crystal; space group; case; lab value; method; result
Ba₂BiCdO₆; R3̄, No. 148; -; -; r2SCAN meta-GGA; ΔE_f -1.84 eV per atom
SSe₅Si₃; P4₂/m, No. 84; -; -; r2SCAN meta-GGA; "G 3 GPa; Young's modulus 9 GPa"
Ag₃Au₄Pd₅; Pmm2, No. 25; (001) facet; -; r2SCAN meta-GGA; E_surf 1.31 J/m2
Mo₃Si₃Tc₂; I4/m, No. 87; spin-orbit: if heavy; -; r²SCAN with the coupling to phonons; Sommerfeld constant from r2SCAN with any spin-orbit coupling correction included 33.79 mJ/(mol K²)
IrRh₃Sc₄; P4/mmm, No. 123; -; -; r2SCAN meta-GGA; volume 16.5 A^3/atom
AlPdSi; F4̄3m, No. 216; -; -; r2SCAN meta-GGA; "mass per unit volume 5.53 g/cm^3; decomposition energy (negative if stable) 120 meV atom⁻¹; cohesive energy of the solid 4.62 eV per atom; density of states at the Fermi energy 0.32 per eV per atom"
Ca₅N₆Si₂; C2/m, No. 12; -; -; r2SCAN meta-GGA; ΔE_f -1.35 eV per atom
V2Mo3O14; Pmn21; -; -; r²SCAN+U; magnetic moment 0.00 μB per atom
ZnAl3GeN5; Cm; -; -; r2SCAN meta-GGA; volume 10.8 A^3/atom
Cs₂LaS₂; R3̄m, No. 166; -; -; vdW-DF3-opt2; magnetic moment 0.00 μB per atom
Ga₂GeO₅; Imm2, No. 44; temperature: 300; -; HSE06 hybrid DFT; κ_L,c (300 K, BTE, HSE06) 11.81 W/m·K
LiCl; P63mc; -; -; DD-r²SCANH; DD-r2SCANH minimum direct gap minus fundamental gap 0.00 eV
Os2TiAl; Fm-3m; (221) surface; -; r2SCAN meta-GGA; work function 4.51 eV
Ca2Mg(CO3)3; P212121; (001) surface; -; r2SCAN meta-GGA; ionization potential 6.53 eV
Sn2TeSe; Pmc21; temperature: 900, bands: hse06, carriers: electrons, doping: 19; -; r²SCAN's bands fitted to HSE06's (without spin-orbit coupling); electronic gap of the bands employed (HSE06 hybrid functional) 0.82 eV
PbSn2GeTe4; Cm; temperature: 600, carriers: electrons, doping: 19; -; strained cells' stresses (r²SCAN+rVV10); longitudinal modulus used as AMSET input 64 GPa
gadolinium oxide; Pnma, No. 62; -; -; r²SCAN, with HSE06's ε∞; ω_max(Γ) with LO–TO splitting 589 cm^-1
BiIr₂Y₅; I4/mcm, No. 140; -; -; r2SCAN meta-GGA; volume 26.0 A^3/atom
KNaSb2Se4; P1; -; -; r²SCAN+rVV10; static ε_r 10.0
Hg₆O₂₄PbSrTi₈; R3̄, No. 148; (101̄1) facet; -; r2SCAN meta-GGA; E_surf 0.95 J/m2
PtSiZn₂; I4̄2d, No. 122; -; -; r²SCANh; ΔE_f 0.05 eV per atom
Al₃IrTa₂; P6₃/mmc, No. 194; -; -; DFT (PBEsol); volume 15.1 A^3/atom
Li₃Pd; Fm3̄m, No. 225; -; volume 14.80 Å³/atom (diffraction); r2SCAN meta-GGA; volume 14.5 A^3/atom
AlIn₃Se₁₀Ti₂; P1, No. 1; -; -; r²SCAN+rVV10; volume 24.6 A^3/atom